First-principles data

Pb2BiTaO6 [P4/mmm], at 6 GPa
functional: DFT-PBE
lattice parameter a: 4.199 angstrom
lattice constant c: 8.446 angstrom
mass density: 10.04 g/cm^3
mean nearest-neighbour (NN) spacing: 2.221 angstrom
minimum first-shell distance around O: 1.935 angstrom
distance from O to its farthest first-shell neighbor: 2.100 angstrom

NaMgBO3 [C2/c]
functional: DFT-PBE
lattice parameter a: 5.057 angstrom
b-axis length: 8.878 angstrom
lattice constant c: 5.580 angstrom
mass density: 2.850 g/cm^3
mean nearest-neighbour (NN) spacing: 1.696 angstrom
∠(a, c) of the conventional cell: 99.31 °
lab value: a = 5.013, b = 8.801, c = 5.528 Å (295 K, powder X-ray diffraction, on the paper's own axes)